HfMoMn [Imma] by r2SCAN -> volume 16.5 Å³ per atom
monoclinic ZnSnS [P21] by r2SCAN+rVV10 -> volume 23.7 Å³ per atom
orthorhombic Cs2Mg3Te4 [Ibam] by r2SCAN+rVV10 -> volume 37.4 Å³ per atom
rhombohedral YCrO3 [R3c] by r2SCAN+U -> volume 11.1 Å³ per atom
hexagonal Re6MnB3 [P63mc] by PBEsol -> volume 11.4 Å³ per atom
Re4MnAlB2 [P-6m2] by r2SCAN -> volume 12.6 Å³ per atom
rhombohedral Ti7Ru6Os3Sb4 [R3m] by r2SCAN -> volume 16.1 Å³ per atom
orthorhombic Mg2NbN3 [Imm2] by r2SCAN -> volume 10.5 Å³ per atom
triclinic In2HfO5 [P-1] by r2SCAN -> volume 12.7 Å³ per atom
Zn2Ga2O5 [C2/m] by r2SCAN -> volume 10.3 Å³ per atom
orthorhombic YBC [Cmcm] by r2SCAN+rVV10 -> volume 12.9 Å³ per atom
triclinic SbBSeS3 [P1] by r2SCAN+rVV10 -> volume 23.2 Å³ per atom
rhombohedral Ru7C [R-3m] by r2SCAN -> volume 12.7 Å³ per atom
cubic Mo3Mn3C [Fd-3m] by PBEsol -> volume 11.8 Å³ per atom
tetragonal Rh3V2O10 [P42/mnm] by r2SCAN+rVV10 -> volume 10.0 Å³ per atom
Ga2RuOS2 [P1] by r2SCAN+rVV10 -> volume 17.9 Å³ per atom
CsBiMoSe5 [P3] by r2SCAN -> volume 42.5 Å³ per atom
2H-CrS2 [P63/mmc] by r2SCAN -> volume 17.9 Å³ per atom
YTiO3 [Cc] by r2SCAN+U -> volume 12.8 Å³ per atom; vs expt.: YTiO3 (Pnma): volume 11.55 Å³/atom (293 K, diffraction)
orthorhombic Sr2Y2Se5 [Cmcm] by r2SCAN -> volume 29.0 Å³ per atom
rhombohedral SrMgPF [R-3m] by r2SCAN -> volume 20.6 Å³ per atom
orthorhombic HoMnPS [Pnma] by r2SCAN+rVV10 -> volume 21.6 Å³ per atom
monoclinic Gd3Nb4O3 [Cm] by r2SCAN -> volume 18.0 Å³ per atom
orthorhombic MgVBe2 [Pmm2] by r2SCAN -> volume 13.7 Å³ per atom